Calculated properties

1. monoclinic Mn₄Ta₂O₉ (manganese tantalum oxide) [Cc]: DFT (r2SCAN) mass density 6.98 g/cm^3, energy relative to competing phases 14 meV atom⁻¹, E_coh 6.13 eV/atom; vs experiment: Mn4Ta2O9 (hexagonal, Mn4Nb2O9 type, P-3c1): density 6.81 g/cm³ (X-ray density)
2. M-type lutetium tantalate [C2/c]: DD-r2SCANH with spin-orbit coupling theoretical bandgap 6.65 eV
3. cubic Cs₂CdFe(CN)₆ [Fm3̄m]: r2SCAN+rVV10 bulk elastic modulus 57 GPa
4. rhombohedral LiEu₃N₂ (lithium europium nitride) [R3̄m]: DFT (r2SCAN) formation enthalpy -0.87 eV/atom
5. orthorhombic La₃NiSi₃ (lanthanum nickel silicide) [Imm2]: DFT (r2SCAN) mean atomic volume 23.5 A^3/atom
6. NaClO4 [F-43m]: DFT (r2SCAN) magnetic moment per atom 0.00 Bohr magnetons per atom
7. orthorhombic AcCuS₂ (actinium copper sulfide) [Pnma], gap: HSE06, wavelength: 589, thickness: 500: DFT (r2SCAN) theoretical Kane energy EP of the lowest direct interband transition 0.18 eV
8. rhombohedral manganese(II,III) oxide [R3̄m]: r2SCAN+U largest atomic magnetic moment 4.20 Bohr magnetons, saturation magnetisation μ_0M_s 0.00 T; vs experiment: Mn3O4 (body-centred tetragonal, I41/amd): saturation magnetisation 0.274 T (0 K); Mn3O4 (hausmannite, I41/amd): ordered moment 3.17 μB (for Mn, 29 K, octahedral B' site)
9. triclinic RbPdAuCl₄ (rubidium palladium gold chloride) [P1̄]: DFT (r2SCAN) formation enthalpy -0.99 eV/atom
10. hexagonal Ti₂V intermetallic [P6₃/mmc]: DFT (PBEsol) mass density 5.29 g/cm^3, DOS at EF 1.51 per eV per atom
11. tetragonal actinium oxybromide [P4/nmm]: r2SCAN+D4 mean atomic volume 22.9 A^3/atom; vs experiment: volume 22.62 Å³/atom (diffraction)
12. tetragonal La₂HfN₃Cl [P4/nmm]: DFT (PBE) mean atomic volume 17.9 A^3/atom
13. tetragonal LaCeIr₄P₄ (lanthanum cerium iridium phosphide) [P4mm]: DFT (r2SCAN) formation enthalpy -1.14 eV/atom
14. tetragonal LiPbIF₂ [P4mm]: r2SCAN+rVV10 mean atomic volume 21.3 A^3/atom
15. triclinic Rb₅K₅Cd₃O₈ (rubidium potassium cadmium oxide) [P1]: DFT (r2SCAN) mean atomic volume 20.7 A^3/atom
16. orthorhombic lithium metasilicate [C222₁]: DD-r2SCANH theoretical bandgap 9.75 eV
17. tetragonal perovskite lead titanate: r2SCAN+rVV10 theoretical Eg^dir 2.61 eV
18. LiZn2InSe4 [Pc]: DFT (r2SCAN) mass density 4.84 g/cm^3, energy relative to competing phases 7 meV atom⁻¹, E_coh 3.07 eV/atom
19. orthorhombic BeCrVO₄ (beryllium chromium vanadium oxide) [Pnma]: DFT (r2SCAN) formation enthalpy -2.66 eV/atom
20. Mn5NiRhPd [P4/mmm]: DFT (r2SCAN) mean atomic volume 14.2 A^3/atom
21. trigonal magnesium indium sulfide [P3m1]: DFT (r2SCAN) mean atomic volume 24.3 A^3/atom; vs experiment: MgIn2S4 (Fd-3m): volume 21.80 Å³/atom (diffraction)
22. Pb2SeCl2 [P-3m1]: hybrid DFT (HSE06) theoretical bandgap 2.19 eV
23. V2O3F [P21]: r2SCAN+U mass density 4.53 g/cm^3, energy relative to competing phases 26 meV atom⁻¹, DOS at EF 0.12 per eV per atom; vs experiment: V2O3F (rutile, P42/mnm): density 4.57 g/cm³ (X-ray density, X-ray cell)
24. tetragonal Lu₂CoGa₈ intermetallic [P4/mmm]: DFT (r2SCAN) mean atomic volume 16.9 A^3/atom
25. monoclinic Na₂In₂GeSe₆ [Cc]: DD-RSH-CAM with spin-orbit coupling theoretical bandgap 2.98 eV; vs experiment: band gap 2.47 eV (powder, UV-vis-NIR diffuse reflectance)
26. tetragonal Ca₄MnO₅ (calcium manganese oxide) [I4/m]: r2SCAN+U largest atomic magnetic moment 4.33 Bohr magnetons, saturation magnetisation μ_0M_s 0.00 T, magnetic energy difference ΔE = E_other − EFM (lowest-energy other order) -10 meV per magnetic atom
27. monoclinic LiTaPd₂ intermetallic [C2/m], non-spin-polarized: DFT (r2SCAN) formation enthalpy -0.28 eV/atom
28. triclinic LiNiMn₂F₇ (lithium nickel manganese fluoride) [P1̄]: r2SCAN+U formation enthalpy -2.78 eV/atom
29. orthorhombic CaNiV₂O₅ (calcium nickel vanadium oxide) [C222₁]: r2SCAN+U mean atomic volume 10.4 A^3/atom
30. MgAgSn [F-43m]: DFT (r2SCAN) mean atomic volume 22.6 A^3/atom
31. YRu2P2 [I4/mmm]: DFT (PBE) mass density 7.44 g/cm^3, energy relative to competing phases -37 meV atom⁻¹, E_coh 5.98 eV/atom, DOS at EF 0.40 per eV per atom
32. orthorhombic DyGaSb₂ (dysprosium gallium antimonide) [Cmcm]: DFT (r2SCAN) mean atomic volume 26.2 A^3/atom